[r2SCAN] WMoGeSi3 (Cm): unit cell dimension a = 8.534 Å, b = 3.239 Å, unit-cell parameter c = 6.480 Å, mass per unit volume = 8.749 g/cm^3, mean nearest-neighbour (NN) spacing = 2.597 Å, β angle of the conventional unit cell = 112.2 deg
[PBEsol] Ga4TeSeS2, two-dimensional crystal (remark: doubtful): conduction band minimum below the vacuum level = 4.20 eV
[PBE] BiRuO3 (R3c), -2.4% biaxial strain in the (0001) plane: unit cell dimension a = 5.655 Å, unit-cell parameter c = 13.50 Å, mass per unit volume = 9.543 g/cm^3, mean nearest-neighbour (NN) spacing = 2.119 Å, minimum first-shell distance around Ru = 2.058 Å, d_max from Ru to its first coordination shell = 2.061 Å
[WC] CsGaOSe (Pmm2): DOS near EF (about ±0.2 eV) = 0.243 states/eV per atom, mean Fermi speed = 3.379 10⁵ m/s
[GW (G₀W₀@PBE)] Ca2NH (P-3m1), on the lattice of Ca2NF: calculated bandgap energy = 2.58 eV
[PBE0] ScAl2N3 (P3m1), +1% biaxial strain in the (0001) plane: calculated bandgap energy = 4.92 eV
[MACE-MPA-0 (machine-learned potential)] beta-Si3N4, started as P63: volume = 10.6 Å³/atom; vs lab value: volume 10.39 Å³/atom (200 K, diffraction)
[r²SCAN+rVV10] Mn2P2S3Se3 (R3) (remark: doubtful): harmonic average of the effective mass of holes over crystal directions = 0.914 mₑ
[PET-OMat-S (machine-learned potential)] Cu2In3Sn (Amm2): volume = 21.5 Å³/atom
[PBE] Y2ScInN4 (I4/mmm), -1% biaxial strain in the (110) plane: perpendicular strain ε⊥ along the (110) normal = 0.561 %
[MACE-MPA-0 (machine-learned potential)] HfZrSe2Te2 (P2/m) (remark: doubtful: it relaxed to a cell whose proportions differ from the given one's by over 8%; without LO-TO splitting): highest-frequency Γ mode without LO–TO splitting = 202 cm⁻¹
[r²SCAN+D4] LaSbTe4 (P-6m2): DOS near EF (about ±0.2 eV) = 0.617 states/eV per atom
[HSE06] cubic Ag2O: calculated bandgap energy = 1.23 eV; vs lab value: band gap 1.46 eV (p-type)
[AM05] Bi2RuFeO6 (C2/m): volume = 12.1 Å³/atom
[PET-MAD-S 1.6 (machine-learned potential)] TaNb3WC5 (R3m) (remark: without LO-TO splitting): highest-frequency Γ mode without LO–TO splitting = 615 cm⁻¹
[GW (G₀W₀@LDA)] ZrSnO4 (Cmmm), -1% biaxial strain in the (010) plane: calculated bandgap energy = 4.10 eV